Calculated properties

compound & symmetry & system & expt. & functional & result \\
\hline
brucite H2MgO2 & P-3m1 & - & shear modulus = 35.8 GPa (Brillouin elastic constants), C11 = 156.7 GPa (brucite, trigonal, single crystal, 300 K, Brillouin scattering), C12 = 44.4 GPa (brucite (CdI2-type, trigonal), single crystal, 300 K, Brillouin spectroscopy), C13 = 12 GPa (brucite, trigonal, single crystal, 300 K, Brillouin scattering), C33 = 46.3 GPa (brucite, trigonal, single crystal, 300 K, Brillouin scattering) & PBE+D3(BJ) & shear modulus (Hill average) 42.08 GPa; Young's modulus (Hill average) 100.8 GPa; elastic constant C11 163.8 GPa; elastic constant C12 46.05 GPa; elastic constant C13 13.93 GPa; elastic constant C33 74.66 GPa \\
ordered In0.5Al0.5Sb & #160 & (11-20) surface, 4.5 Å thick & - & HSE06 & ionization energy 5.4 eV \\